Computed values

## vanadium ditelluride (space group Pa-3)
rVV10 results
bulk modulus: 60 GPa

## Y5ScZn6 intermetallic (space group Immm)
PET-MAD-S 1.6 (machine-learned potential) results
bulk modulus: 64 GPa

## Zr2HgAl intermetallic (space group P4/mmm)
SevenNet-l3i5 (machine-learned potential) results
bulk modulus: 106 GPa

## La5As4Bi (space group I4/mmm)
GGA-PBEsol results
bulk modulus: 66 GPa

## CaPb2Te2Se (space group Immm)
PET-OMat-S (machine-learned potential) results
bulk modulus: 41 GPa

## vanadium cobalt boride VCo3B2 (space group P6/mmm)
GGA-PBEsol results
bulk modulus: 281 GPa

## indium gold antimonide InAu2Sb3 (space group Imm2)
PET-OMat-S (machine-learned potential) results
bulk modulus: 55 GPa

## ordered ScAs0.5Sb0.5 (space group Fd-3m)
SevenNet-l3i5 (machine-learned potential) results
bulk modulus: 70 GPa

## zinc hexafluorozirconate (space group P-31c)
SevenNet-0 (machine-learned potential) results
bulk modulus: 26 GPa

## Mg3STe2 (space group Imm2)
GGA-PBEsol results
bulk modulus: 42 GPa

## cesium silver carbide CsAgC2 (space group P42/mmc)
GGA-PBEsol results
bulk modulus: 24 GPa

## MnRh2Cd4 (space group P4/mmm), on the lattice of MnRh2Ga4
r²SCAN results
bulk modulus: 275 GPa

## Co2Ag3Ni3 intermetallic (space group Amm2)
EAM (force field) results
bulk modulus: 133 GPa

## Pd5Ni7 (space group Cmmm), on the lattice of Co5Ni7
r²SCAN results
bulk modulus: 437 GPa

## Pd8Cu intermetallic (space group I4/mmm)
GFN1-xTB (tight binding) results
bulk modulus: 141 GPa

## ordered NbCoSi0.25Ge0.75 (space group P-43m)
PET-OMat-S (machine-learned potential) results
bulk modulus: 181 GPa

## yttrium gallium selenide Y3GaSe2 (space group C2/m)
PET-OMat-S (machine-learned potential) results
bulk modulus: 61 GPa

## MgTl2Cl2I2 (space group I4/mmm), pressurized to 1.5 GPa
GGA-PBEsol results
bulk modulus: 34 GPa

## NbPd2 (space group Immm)
PET-OMat-S (machine-learned potential) results
bulk modulus: 182 GPa

## CsCl-type plutonium monotelluride
r²SCAN results
bulk modulus: 61 GPa
experimental value: PuTe (Fm-3m): bulk modulus = 34 GPa (high-pressure X-ray diffraction)

## La6BiSe8 (space group Fm-3m)
HSE results
bulk modulus: 62 GPa

## tungsten selenide W3Se4 (space group R-3)
GFN1-xTB (tight binding) results
bulk modulus: 35 GPa

## Mo3Au (space group Pm-3n)
PET-OMat-S (machine-learned potential) results
bulk modulus: 232 GPa

## potassium mercury fluoride KHgF3 (space group Pm-3m)
vdW-DF3-opt2 results
bulk modulus: 57 GPa

## indium gallium aluminum nitride InGaAlN3 (space group I4mm)
PET-MAD-S 1.6 (machine-learned potential) results
bulk modulus: 192 GPa

## CaCu3Si2 (space group P6/mmm)
SevenNet-l3i5 (machine-learned potential) results
bulk modulus: 99 GPa

## TaCo intermetallic (space group Pnma)
HSE results
bulk modulus: 250 GPa

## CdHg5SSe5 (space group P3m1)
PET-MAD-S 1.6 (machine-learned potential) results
bulk modulus: 48 GPa

## Sc3Sb2Te (space group P-3m1), on the lattice of Y3Sb2Te
r²SCAN results
bulk modulus: 33 GPa

## Co4NiCu (space group P3m1)
PET-OMat-S (machine-learned potential) results
bulk modulus: 174 GPa

## nickel manganese antimonide Ni5Mn2Sb (space group I4/mmm)
MACE-MPA-0 (machine-learned potential) results
bulk modulus: 136 GPa

## scandium monosulfide (space group P63/mmc)
GGA-PBEsol results
bulk modulus: 110 GPa